First-principles data

ordered PtGe₀.₅Si₀.₅ [Pmn2₁]; PET-OMat-S (machine-learned potential) (remark: without LO-TO splitting); highest zone-center phonon 385 cm⁻¹
ScSbSeTe2, neutral Te-on-Sb antisite in a sheet, 35-atom cell; DFT-r2SCAN; height between the outermost atoms 7.248 Å; mean outward shift of the defect site's first shell of neighbours 0.191 Å; largest shift of a host atom 0.590 Å
RuRhCo2 [P4/mmm], (110) surface, 7.4 Å film; MACE-MPA-0 (machine-learned potential); surface energy 2.4 J/m²
Ge; PET-OMat-S (machine-learned potential); volume 24 Å³ per atom; vs experiment: volume 22.64 Å³/atom (298 K, diffraction)
HfTiGe₂Te₈, isolated sheet; DFT-PBEsol; theoretical band gap 0.4 eV
Mg₆CuSb [Amm2], Cd_Mg defect (next to 2 Cu and 10 Mg), dopant: Cd, 4.17%; DFT-PBEsol; density of states within about 0.4 eV of the Fermi level 0.344 states/eV per atom
ThTe3 [P21/m], sheet, 2 layers; rVV10; hole mass (harmonic mean over directions) 0.919 m_e
ordered In₀.₂Ga₀.₈P [Cm], (010) face, film 3.9 angstroms in thickness; HSE06@PBE; electron affinity 3.4 eV